DD-r2SCANH with spin-orbit coupling run on Sr(ClO3)2 [Fdd2] finished: calculated energy band gap = 9.55 eV
r2SCAN+rVV10 run on Rb2LiVO4 [Cmc21] finished: calculated energy band gap = 4.39 eV [lab value: band gap = 3.8 eV (orthorhombic Cmc21, powder, UV-vis-NIR diffuse reflectance)]
r2SCAN meta-GGA run on TiWNi2Ir4 [Amm2] finished: calculated energy band gap = 0.00 eV
HSE06 hybrid DFT run on NaVF3 [Fdd2, #43] finished: calculated energy band gap = 3.73 eV
DD-RSH-CAM with spin-orbit coupling run on KSbS2 [C2/c, #15] finished: calculated energy band gap = 2.64 eV [lab value: band gap = 1.67 eV (polycrystal, 300 K, database entry flagged as not calculated)]
DD-RSH-CAM with spin-orbit coupling run on Na4HgP2 [R-3m, #166] finished: calculated energy band gap = 2.08 eV
r2SCAN meta-GGA run on RbSn2Ta3O10 [Amm2, #38] finished: calculated energy band gap = 2.13 eV
r2SCAN+rVV10 run on BaSi2S5 [C2, #5] finished: calculated energy band gap = 2.97 eV
r2SCAN meta-GGA run on Cu2Ni5O8 [Immm, #71] finished: calculated energy band gap = 0.00 eV
HSE06 hybrid DFT run on Na5Zr2F13 [C2/m] finished: calculated energy band gap = 8.59 eV
r2SCAN+U run on MnV4O5 [P-1, #2] finished: calculated energy band gap = 2.05 eV
HSE06 hybrid DFT run on Ag2BaPbSe4 [I222, #23] finished: calculated energy band gap = 0.16 eV